First-principles data

Hf4SnPbAs6 [#121], biaxially strained by +1.6% in the (100) plane by optB88-vdW (remark: doubtful) => density of states within about 0.4 eV of the Fermi level 0.411 states/eV per atom
Ca2PdAu [#225] by PET-OMat-S (machine-learned potential) => volume 23 Å³/atom
Ni4ZnSb [C2/m] by PBEsol => lowest optical phonon at the zone centre (negative if imaginary) 58.85 cm⁻¹
MnFe2Pd [#139] by PBEsol (remark: not the ground state) => lowest optical phonon at the zone centre (negative if imaginary) 155.9 cm⁻¹
Ni2Bi [Fd-3m] by PBEsol+SOC => density of states within about 0.2 eV of the Fermi level 0.894 states/eV per atom, largest spin moment on one atom 0.347 μB, largest orbital moment on one atom, in size 0.037 μB
ordered Ga0.5Al0.5Sb [#31] by r2SCAN => lowest optical phonon at the zone centre (negative if imaginary) 46.02 cm⁻¹, mean lattice thermal conductivity at 300 K 36.25 W/(m K), mean lattice thermal conductivity at 300 K with a single isotope of each element 36.96 W/(m K)
BaCu2AlS4 [#121] by r²SCAN+SOC => energy of formation -1.1 eV/atom
RuZn6 [Fm-3m] by HISS => calculated band gap 0.0 eV
Ti3RuRh2 [#123] by OFR2 => density of states within about 0.4 eV of the Fermi level 1.096 states/eV per atom
Ti2CoN [Cmcm] by r2SCAN => density 6.147 g/cm³, mean distance to the nearest neighbour 2.155 Å, lattice constant a 2.904 Å, lattice constant b 14.88 Å, lattice constant c 4.216 Å, mean distance from Co to its 2 nearest neighbours 2.435 Å
TiWC [#31] by r²SCAN+SOC => calculated band gap 0.0 eV
ordered AlP0.8As0.2 [#82], at a pressure of 1.5 GPa by r2SCAN (remark: without LO-TO splitting) => top optical phonon 446 cm-1
RbBrCl2 [#166] by PBEsol => calculated band gap 2.2 eV
CdI2-type SiS2 [#164] by r²SCAN+D3(BJ) => lattice constant a 3.272 Å, lattice constant c 5.839 Å, density 2.828 g/cm³, mean distance to the nearest neighbour 2.299 Å, shortest distance from Si to its first shell of neighbours 2.299 Å, longest distance from Si to its first shell of neighbours 2.299 Å; vs measured: SiS2 (Ibam): density 2020 kg/m³, or 2.02 g/cm³ (298 K)
VOCl [#12] by TM (remark: doubtful: it includes the strain energy of another functional's geometry) => energy of formation -1.8 eV/atom; vs measured: VOCl (Pmmn): formation enthalpy -607 kJ/mol (298.15 K)
LuSc2F9 [R-3] by r2SCAN (remark: doubtful: the cell and its end members may not have kept one structure) => energy of mixing from LuF3 and ScF3 in the P-3m1 structure 3.234 meV/atom
Ti2Bi5O12 [#12] by MACE-MPA-0 (machine-learned potential) => energy of formation -2.0 eV/atom
Lu2S2Se [#71] by PBEsol => static permittivity 15
InAsS4 [#82] by mBJ => calculated smallest direct gap 3.152 eV
KLiCdSe2 [#119] by GW (G0W0 from r²SCAN) => calculated smallest direct gap 2.768 eV
TiMo2Pt2Al3 [#99] by HSE06 => calculated band gap 0.0 eV
AlTe [R3m], at 2 GPa by rev-vdW-DF2 (remark: doubtful) => lattice thermal conductivity along the c axis at 300 K 3.345 W/(m K)
Ca3Hf3Sb2P4 [#2] by r2SCAN => lowest optical phonon at the zone centre (negative if imaginary) 75.86 cm⁻¹
Ta4Se3S5 [P3m1] by LDA => density of states within about 0.4 eV of the Fermi level 0.487 states/eV per atom
NbV2Au9 [#164] by PET-OMat-S (machine-learned potential) (remark: doubtful: the cell and its end members may not have kept one structure) => energy of mixing from VAu3 and NbAu3 in the Pm-3m structure 4.953 meV/atom
InAs [Cmc21] by PBEsol => calculated band gap 0.0 eV; vs measured: InAs (phase not stated): band gap 0.36 eV (typical value)
Ca3SiO [Imma], -3.6% uniaxial strain along [010] by r2SCAN => volume 20 Å³/atom; vs measured: unstrained Ca3SiO (Pnma): volume 20.98 Å³/atom (diffraction)
ZnCu3 [#225] by MACE-MPA-0 (machine-learned potential) (remark: without LO-TO splitting) => top optical phonon 210 cm-1
Rb4Na2PAs [#187] by r²SCANh => volume 35 Å³/atom
BaCaCd2Ag2 [#164] by PET-OMAD-S (machine-learned potential) => shear modulus (Hill average) 14.19 GPa, Young's modulus (Hill average) 37.46 GPa, elastic constant C11 73.30 GPa, elastic constant C12 39.86 GPa, elastic constant C13 21.03 GPa, elastic constant C33 35.10 GPa
La2PdSi [Amm2] by HISS+SOC => volume 27 Å³/atom
Ti6SeO5 [#189] by GFN1-xTB (tight binding) (remark: without LO-TO splitting) => top optical phonon 354 cm-1